| Crystal | Symmetry | Theory | Volume [Å³/atom] | observed |
|---|---|---|---|---|
| orthorhombic TaAuK2S4 | Fddd | r²SCAN+rVV10 | 26.6 | - |
| Ca2Ni5Zn12 | R-3m | r2SCAN | 14.6 | - |
| MnCoAl2 | I4/mmm | r2SCAN | 12.5 | - |
| quadruple perovskite Mn4Cu3SmO12 | Im-3 | r²SCAN+U | 9.6 | - |
| monoclinic Pu2AcK3S6 | C2/m | r²SCAN+rVV10 | 28.1 | - |
| tetragonal Ca4SiAs | P4/mmm | r2SCAN | 29.3 | - |
| cubic Ga2Cu | Fm-3m | r2SCAN | 15.8 | Ga2Cu (P4/mmm): volume 15.59 Å³/atom (diffraction) |
| Ra4US6 | R-3c | r²SCAN+rVV10 | 31.8 | - |